| formula | symmetry | system | theory | remark | result | lab value |
|---|---|---|---|---|---|---|
| KGdTe2 | R-3m | +1.6% uniaxial strain along [0001] | TASK | - | maximum spin magnetic moment on a single atom 6.785 Bohr magnetons | - |
| CaV2O5 | Pmmn, #59 | - | SOGGA | - | maximum spin magnetic moment on a single atom 0.898 Bohr magnetons | - |
| K3MgCuBiO6 | C2 | - | r²SCAN | - | maximum spin magnetic moment on a single atom 0.669 Bohr magnetons | - |
| MgMn2Hg2Te5 | Imm2, #44 | - | AM05+U | not the ground state | maximum spin magnetic moment on a single atom 4.572 Bohr magnetons | - |
| In2MnZnF6 | Fm-3m | +2% biaxial strain in the (110) plane | GGA-PBEsol | - | maximum spin magnetic moment on a single atom 4.330 Bohr magnetons; E_strain 3.399 meV per atom; half-trace of the in-plane stress tensor (compression negative) 1.862 GPa | - |
| VSeBr | P2_1/m, #11 | at 4 GPa | rVV10 | doubtful: it relaxed to a cell whose proportions differ from the given one's by over 8% | maximum spin magnetic moment on a single atom 0.097 Bohr magnetons | - |
| brannerite-type MnV2O6 | C2/m | - | r2SCAN50 | - | maximum spin magnetic moment on a single atom 4.626 Bohr magnetons | - |
| Cs2KMoI6 | Fm-3m | - | GGA-PBEsol | - | maximum spin magnetic moment on a single atom 2.335 Bohr magnetons | - |
| MnHgCl2 | C2/m | - | SOGGA11-X | - | maximum spin magnetic moment on a single atom 4.574 Bohr magnetons | - |
| Ba2IrZnO6 | Fm-3m, #225 | at 6 GPa | MS-B86bl | not the ground state | maximum spin magnetic moment on a single atom 1.473 Bohr magnetons | - |
| KCe2FeO6 | R-3, #148 | - | TPSSh | doubtful: the run may have ended in a false, metastable or unconverged electronic or spin state | maximum spin magnetic moment on a single atom 1.028 Bohr magnetons | - |
| Sr3NiO4 | R-3c, #167 | - | RS-DDH | - | maximum spin magnetic moment on a single atom 1.465 Bohr magnetons | - |
| Cu3UO4 | I4/mmm, #139 | - | r²SCAN | - | maximum spin magnetic moment on a single atom 0.923 Bohr magnetons | - |
| BaRhPO6 | P312, #149 | - | r²SCAN | - | maximum spin magnetic moment on a single atom 0.957 Bohr magnetons | - |
| InGa3VSb5 | R3m, #160 | - | HSE | - | maximum spin magnetic moment on a single atom 2.260 Bohr magnetons | - |
| CaInVF6 | P312, #149 | -0.75% uniaxial strain along [0001] | GGA-PBEsol | - | maximum spin magnetic moment on a single atom 1.607 Bohr magnetons; E_strain 0.061 meV per atom; uniaxial stress (tension positive) -0.150 GPa | - |
| NaRuF6 | P312, #149 | - | r2SCAN+SOC | - | maximum spin magnetic moment on a single atom 2.180 Bohr magnetons; maximum absolute local orbital moment 0.031 Bohr magnetons | - |
| CsKBaMnBr6 | P3m1, #156 | - | B1WC | - | maximum spin magnetic moment on a single atom 4.525 Bohr magnetons | - |
| CoPtF6 | R-3, #148 | +1.6% biaxial strain in the (10-10) plane | PBEsol+U | - | maximum spin magnetic moment on a single atom 2.779 Bohr magnetons | - |
| ZrTiV2O8 | P1, #1 | - | HISS | - | maximum spin magnetic moment on a single atom 0.837 Bohr magnetons | - |
| GdOF (gadolinium oxyfluoride) | P4/nmm, #129 | - | r2SCAN+SOC | - | maximum spin magnetic moment on a single atom 6.701 Bohr magnetons; maximum absolute local orbital moment 0.008 Bohr magnetons | - |
| ZnMnF6 | R-3, #148 | - | HSE | - | maximum spin magnetic moment on a single atom 2.654 Bohr magnetons | - |
| BaCo2F6 | P-31m, #162 | +1.6% uniaxial strain along [11-20] | GGA-PBEsol | - | maximum spin magnetic moment on a single atom 2.627 Bohr magnetons; E_strain 0.406 meV per atom; uniaxial stress (tension positive) 0.547 GPa | - |
| K2MnCl4Br2 | I4/mmm | +2.4% biaxial strain in the (001) plane | r²SCAN | - | maximum spin magnetic moment on a single atom 3.073 Bohr magnetons; E_strain 1.976 meV per atom; half-trace of the in-plane stress tensor (compression negative) 0.459 GPa | - |
| Rb2MnI4 | I4/mmm, #139 | - | r2SCAN+rVV10 | - | maximum spin magnetic moment on a single atom 4.588 Bohr magnetons | - |
| NiZrF6 | R-3, #148 | - | r²SCAN | - | maximum spin magnetic moment on a single atom 1.783 Bohr magnetons | - |
| MnCd3Se4 | P-42m, #111 | on the lattice of MnHg3Se4 | HISS | - | maximum spin magnetic moment on a single atom 4.614 Bohr magnetons | - |
| MnAlF5 | Immm, #71 | +2.4% biaxial strain in the (100) plane | GGA-PBEsol | - | maximum spin magnetic moment on a single atom 4.336 Bohr magnetons; E_strain 9.558 meV per atom; half-trace of the in-plane stress tensor (compression negative) 4.992 GPa | unstrained MnAlF5 (phase not stated): ordered moment 4.05 μB (for Mn, 1.2 K) |
| rutile vanadium dioxide | - | +1.5% biaxial strain in the (110) plane, other dimensions held | HSE | - | maximum spin magnetic moment on a single atom 0.903 Bohr magnetons; E_strain 9.382 meV per atom; half-trace of the in-plane stress tensor (compression negative) 9.938 GPa | - |
| MnTe (manganese(II) telluride) | Cmc2_1, #36 | +2.4% biaxial strain in the (100) plane | AM05+U | - | maximum spin magnetic moment on a single atom 4.468 Bohr magnetons | unstrained MnTe (hexagonal NiAs type, P63/mmc): ordered moment 4.8 μB (for Mn, neutron diffraction) |
| SbCrO3 | R3c, #161 | - | LDA | - | maximum spin magnetic moment on a single atom 2.193 Bohr magnetons | - |
| ErAlO3 (erbium aluminate) | R-3c, #167 | - | r2SCANh | - | maximum spin magnetic moment on a single atom 2.963 Bohr magnetons | - |